First-principles data

formula & symmetry & method & volume per atom [A^3/atom] & lab value \\
\hline
monoclinic ZnSm$_{5}$ & C2/m & r2SCAN & 30.7 & - \\
Y4N2S3 & C2/m & r2SCAN & 21.2 & - \\
tetragonal Ni$_{4}$La$_{2}$LiGe$_{3}$ & P$\bar{4}$m2 & r2SCAN & 16.9 & - \\
orthorhombic Ta$_{2}$TiC & Cmmm & r2SCAN & 15.1 & - \\
orthorhombic Ga$_{2}$ZnGeN$_{4}$ & Pmn2$_{1}$ & r2SCAN & 11.4 & - \\
monoclinic IrSnTe & P2$_{1}$/c & r2SCAN & 22.7 & - \\
GaInO$_{3}$ II & - & r2SCAN+rVV10 & 11.5 & volume 11.42 Å³/atom (diffraction) \\
tetragonal Ga$_{3}$Rh$_{2}$Ni & P4/mmm & r2SCAN & 13.0 & - \\
niggliite (SnPt) & - & r2SCAN & 20.3 & volume 19.91 Å³/atom (diffraction) \\
hexagonal PbRbIO$_{6}$ & P6$_{3}$22 & HSE06 & 18.0 & - \\
cubic ReV$_{3}$ & Fm$\bar{3}$m & r2SCAN & 13.5 & - \\
rhombohedral AlCdSbSe & R3m & r2SCANh & 28.8 & - \\